Computed values

AgTaS2 (P63mc)
functional: r2SCAN+rVV10
formation energy: -0.87 eV per atom

Cs2KMnF6 (I4/mmm)
functional: DFT-PBE
atomic volume: 19.5 A^3/atom

LaRh2Si2 (I4/mmm)
functional: DFT-r2SCAN
ρ: 7.55 g/cm^3
signed distance to the hull of all other phases (positive above): -61 meV/atom
E_coh: 5.96 eV per atom
Fermi-level density of states: 0.50 per eV per atom

Gd2Sb (I4/mmm)
functional: DFT-r2SCAN
formation energy: -1.00 eV per atom

HfCuAl (Imma)
functional: DFT-r2SCAN
formation energy: -0.40 eV per atom

Ir2ReO6 (P42/mnm)
functional: DFT-r2SCAN
remark: the magnetic order is undecided
largest site-resolved magnetic moment: 0.65 Bohr magnetons
magnitude of the spin polarisation P at the Fermi energy: 47 %

Se3Br2 (C2/m)
functional: rev-vdW-DF2
ρ: 3.97 g/cm^3

Li2SiF6 (P21212)
functional: DFT-HSE06
calculated band-gap energy: 11.03 eV

Rb3Lu(PO4)2 (P-3m1)
functional: HSEsol
calculated band-gap energy: 6.56 eV

YFeSnH (P4/nmm)
functional: DFT-r2SCAN
ρ: 6.62 g/cm^3
signed distance to the hull of all other phases (positive above): 99 meV/atom
E_coh: 4.04 eV per atom
Fermi-level density of states: 0.37 per eV per atom

TlAuS (Pnma)
functional: r2SCAN+rVV10
bulk modulus B: 29 GPa

KOH·5H2O (P1)
functional: r2SCAN+rVV10
formation energy: -1.14 eV per atom

SrMnSbAs (I4/mmm)
functional: DFT-r2SCAN
net magnetization: 0.00 μB per atom

Z-phase CrNbN
functional: DFT-r2SCAN
ρ: 7.78 g/cm^3
signed distance to the hull of all other phases (positive above): 70 meV/atom
E_coh: 5.73 eV per atom
Fermi-level density of states: 0.41 per eV per atom

Sr2MgIrO6 (I4/m)
functional: DFT-r2SCAN
atomic volume: 12.3 A^3/atom

Hf2CoNi (Fm-3m)
functional: DFT-r2SCAN
ρ: 12.44 g/cm^3
E_coh: 5.90 eV per atom
Fermi-level density of states: 0.70 per eV per atom

ZrVF6 (Fm-3m)
functional: harmonic phonons (r2SCAN+U, with PBE+U's Born charges)
lowest ω_opt(Γ) (r2SCAN+U, < 0 if imaginary): 3 cm⁻¹
r2SCAN+U wavenumber of the highest optical mode at Γ excluding the non-analytical term: 632 cm⁻¹
lowest phonon frequency at cell-doubling wave vectors (r2SCAN+U, negative if imaginary): 7 cm⁻¹
imaginary soft-mode frequency from r2SCAN with a Hubbard U correction (most negative value, 0 if none): 0 cm⁻¹
highest lattice vibrational frequency from r2SCAN with a Hubbard U correction: 645 cm⁻¹
average phonon frequency (r2SCAN+U): 274 cm⁻¹

YCrO4 (I41/a)
functional: r2SCAN+U
atomic volume: 11.7 A^3/atom
experiment: YCrO4 (I41/amd): volume 13.17 Å³/atom (diffraction)

HfTa2Ni2Si3 (Cmcm)
functional: DFT-PBE
signed distance to the hull of all other phases (positive above): 7 meV/atom

half-Heusler TiRuSb (F-43m)
functional: DFT-r2SCAN
atomic volume: 19.2 A^3/atom

ZrSeS (P21/m)
functional: the RPA on formation and cohesion (on PBEsol's orbitals)
remark: from hcp Zr
RPA-calculated E_form: -1.60 eV per atom

NaFePdF6 (P312), transition: Néel
functional: r2SCAN+U fit to orders, Monte Carlo
T_N from exchange constants fitted to spin-configuration energies: 13 K

Ba2PdH4 (Pnma)
functional: DFT-r2SCAN
ρ: 5.40 g/cm^3
signed distance to the hull of all other phases (positive above): -18 meV/atom
E_coh: 3.13 eV per atom

KTlTeCl6 (P312)
functional: r2SCAN+rVV10
atomic volume: 33.2 A^3/atom